First-principles data

formula; space group; system; method; remark; result; measured
BaCuSF; P4/nmm, No. 129; on the lattice of BaCuSeF; PET-MAD-S 1.6 (machine-learned potential); -; lowest ω_opt(Γ) (< 0 if imaginary) 30.14 cm^-1; -
HfRuMoN₃; I4mm, No. 107; -; MACE-MPA-0 (machine-learned potential); doubtful: it relaxed to a cell whose proportions differ from the given one's by over 8%; lowest ω_opt(Γ) (< 0 if imaginary) -212.5 cm^-1; -
Hf₂Ag; I4/mmm, No. 139; at 3 GPa; MACE-MPA-0 (machine-learned potential); -; lowest ω_opt(Γ) (< 0 if imaginary) 112.2 cm^-1; -
15R-SiC; -; -1% biaxial strain in the (0001) plane; PBEsol; -; "lowest ω_opt(Γ) (< 0 if imaginary) 161.1 cm^-1; ⟨ε∞⟩ 7.148; directionally averaged long-wavelength refractive index 2.674; optical anisotropy Δn (ne − no) 0.068"; "SiC (15-layer polytype, R3m): size of the birefringence = 0.0474 (doped, at 584 nm, interference fringes in a prism); unstrained SiC (15R, R3m): electronic permittivity = 6.52 (in the basal plane, 300 K), refractive index = 2.65 (in the basal plane)"
MoSeTe; -; ultrathin sheet; PBEsol; -; lowest ω_opt(Γ) (< 0 if imaginary) 136.5 cm^-1; -
In₃Ga₂AlSb₆; C2, No. 5; -; PBEsol; -; lowest ω_opt(Γ) (< 0 if imaginary) 42.95 cm^-1; -
CsHgSb; P63/mmc; -; r2SCAN; -; lowest ω_opt(Γ) (< 0 if imaginary) 26.63 cm^-1; -
Al2O3; R3m; -; PBE; -; "lowest ω_opt(Γ) (< 0 if imaginary) 220.2 cm^-1; ⟨ε∞⟩ 3.282; directionally averaged long-wavelength refractive index 1.812"; "Al2O3 (phase not stated): electronic permittivity = 3.1 (square of refractive index); Al2O3 (sapphire, R-3c): refractive index = 1.755 (single crystal, at 1010 nm, slightly birefringent)"
hexagonal close-packed Ru; -; -2.4% biaxial strain in the (10-10) plane, other dimensions held; PET-OMat-S (machine-learned potential); -; lowest ω_opt(Γ) (< 0 if imaginary) 209.5 cm^-1; -
WS2; Fd-3m; -; SevenNet-0 (machine-learned potential); -; lowest ω_opt(Γ) (< 0 if imaginary) -74.90 cm^-1; -
CaMg₂Bi₂; P-3m1, No. 164; -; PBEsol; -; lowest ω_opt(Γ) (< 0 if imaginary) 57.51 cm^-1; -
β-Pd₃Mg; -; -; LDA; -; lowest ω_opt(Γ) (< 0 if imaginary) 146.1 cm^-1; -
argutite (GeO₂); -; at 3 GPa; PBEsol+D3(BJ); -; lowest ω_opt(Γ) (< 0 if imaginary) 128.2 cm^-1; -
ordered Ga₀.₅Al₀.₅As₀.₅Sb₀.₅; Pmm2, No. 25; -; PBE; -; lowest ω_opt(Γ) (< 0 if imaginary) 67.10 cm^-1; -
polar orthorhombic ZrO₂; -; +2% biaxial strain in the (100) plane, other dimensions held; PBEsol; -; "lowest ω_opt(Γ) (< 0 if imaginary) 115.4 cm^-1; ⟨ε∞⟩ 5.534; directionally averaged long-wavelength refractive index 2.353"; unstrained ZrO2 (phase not stated): electronic permittivity = 4.8 (refractive index squared), refractive index = 2.2 (at 633 nm)
Sr₂GeVO₆; P-3m1, No. 164; -; SevenNet-l3i5 (machine-learned potential); -; lowest ω_opt(Γ) (< 0 if imaginary) -101.1 cm^-1; -